Simulation summary

Crystal, Space group, System, Theory, Remark, Result, observed
tetragonal TaPd, P4/mmm, -, r²SCAN+SOC, -, energy of formation -0.27 eV per atom, -
orthorhombic TaNbMo2, Cmm2, -, r²SCAN+SOC, doubtful: it includes the strain energy of another functional's geometry, energy of formation -0.07 eV per atom, -
(010) monoclinic CuVO3 surface, Cm, 11.0 Å thick film, SevenNet-l3i5 (machine-learned potential), -, surface energy 0.60 J/m², -
(100) orthorhombic Pt5Zn2Al surface, Pbam, 13.5 Å thick film, r2SCAN, -, surface energy 1.94 J/m², -
MgV2O2F8, C2/m, "sheet, 1 layer", r²SCAN+D3(BJ), -, electron affinity 6.40 eV, -
NiGe2, Fm-3m, "(111) surface, 13.1 Å film", GAM, -, calculated band gap 0.00 eV, -
Mg2Si, Pnma, "Ca substituting for Mg (13-fold site), 1 in 32", r2SCAN, -, density of states within about 0.4 eV of the Fermi level 0.163 states/eV per atom, -
trigonal YGaGe, P3m1, "neutral vacancy on the Ge sublattice (V_Ge), 24-site supercell", r²SCAN-L, -, density of states within about 0.4 eV of the Fermi level 0.336 states/eV per atom, -
Ba4Cu4P2SbAs, Imm2, -, AM05, -, density of states within about 0.4 eV of the Fermi level 0.237 states/eV per atom, -
cubic HfTiZn2, Fm-3m, "neutral vacancy on the Zn sublattice (V_Zn), supercell size: 32 atoms, reference: pure elements", PBEsol, -, defect formation energy 1.86 eV, -
(100) tetragonal InP surface, P4_2/mnm, 10.8 Å thick film, LDA, -, ionization potential 5.42 eV, "InP (F-43m): ionisation energy 5.65 eV ((100) face, cleaned and annealed surface, UV photoemission)"
tetragonal YCu6Ge2, P4/mmm, "Ge-site Pb (Pb_Ge), substitution level 1/8", r2SCAN, -, density of states within about 0.4 eV of the Fermi level 0.314 states/eV per atom, -
hexagonal UCoAl, P-62m, "Al-site Si (Si_Al), substitution level 1/9", r2SCAN, doubtful, density of states within about 0.4 eV of the Fermi level 0.967 states/eV per atom; spin polarisation near the Fermi level 40.22 %; net spin moment of the cell 14.89 μB; largest spin moment on one atom 1.815 μB, -
cubic NiCuAl2, Fm-3m, "Cu-site Au (Au_Cu), substitution level 1/8", BLYP, -, density of states within about 0.4 eV of the Fermi level 0.237 states/eV per atom, -
hexagonal Zr2SbP, P6_3/mmc, "Zr-site Hf (Hf_Zr), substitution level 1/16", HSE06, doubtful: it includes the strain energy of another functional's geometry, substitution energy 0.37 eV, -
orthorhombic BiGaO3, Pcca, "Bi-site Hf (Hf_Bi), substitution level 1/8", PBEsol, -, net spin moment of the cell 1 μB; largest spin moment on one atom 0.104 μB, -
(10-11) hexagonal FeGe surface, P6/mmm, 4.8 Å thick film, PBEsol+SOC, -, net moment 0.90 μB per atom, -
tetragonal CaVF4, I4_1md, "F-site O (O_F) (next to 1 Ca and 2 V), substitution level 1/16", RS-DDH, -, calculated widest gap near the Fermi level 3.014 eV; calculated gap between filled and empty levels 3.014 eV; net spin moment of the cell 11 μB; largest spin moment on one atom 2.442 μB, -
cubic MgHg3S4, P-43m, -, HSE06, -, lattice constant a 5.861 Å; density 6.221 g/cm³; mean distance to the nearest neighbour 2.500 Å; mean distance from Mg to its 4 nearest neighbours 2.462 Å, -
triclinic La2W2O9, -, "W-site Sc (Sc_W) (5-fold site), substitution level 1/4", HSE06, -, calculated widest gap near the Fermi level 2.378 eV; calculated gap between filled and empty levels 2.180 eV; net spin moment of the cell 3 μB; largest spin moment on one atom 0.815 μB, -
monoclinic SrCuInSe3, P2_1/m, -, DD-RSH-CAM, -, calculated widest gap near the Fermi level 1.529 eV; calculated gap between filled and empty levels 1.529 eV, -
(110) tetragonal CoAg3Zn4 surface, P4/mmm, 8.0 Å thick film, PBEsol, doubtful, spin polarisation near the Fermi level -32.51 %, -
WCo2Ni, I4/mmm, "(100) surface, 7.2 Å film", r2SCAN, -, surface energy 3.39 J/m², -
(001) orthorhombic Fe3N2 surface, Pnma, 22.0 Å thick film, HSE06, -, net moment 1.88 μB per atom, -
(100) orthorhombic Ca2ZnO3 surface, Cmc2_1, 11.2 Å thick film, r2SCAN, -, electron affinity 1.02 eV, -
(001) monoclinic Mg2La3In4 surface, C2/m, 17.2 Å thick film, HSE06, -, work function 3.30 eV, -
(110) tetragonal Zr2NbBi surface, P4/mmm, 15.5 Å thick film, PBEsol, -, density of states within about 0.2 eV of the Fermi level 0.773 states/eV per atom, -
trigonal Co2AlSi2, P-3m1, -, HSE06, -, density of states within about 0.4 eV of the Fermi level 0.230 states/eV per atom, -
(10-10) trigonal RuCo3 surface, P-3m1, 11.1 Å thick film, r2SCAN, -, mean distance to the nearest neighbour 2.441 Å; distance between the film's outermost nuclei 9.947 Å; shortest distance between two atoms 2.386 Å, -
orthorhombic YTaN2O, Pmc2_1, -, HSE06, -, calculated smallest direct gap 2.723 eV, "YTaN2O (alloy, Pnma): band gap 2.1 eV (diffuse reflectance)"
Ge2SnF8, C2/m, -, rev-vdW-DF2, -, volume 15.5 Å³ per atom, -
In2GaP3, Pmn21, "neutral P-on-In antisite (site 1 of 2), 24-atom cell", r2SCAN, -, mean outward shift of the defect site's first shell of neighbours -0.092 Å; largest shift of a host atom 0.367 Å, -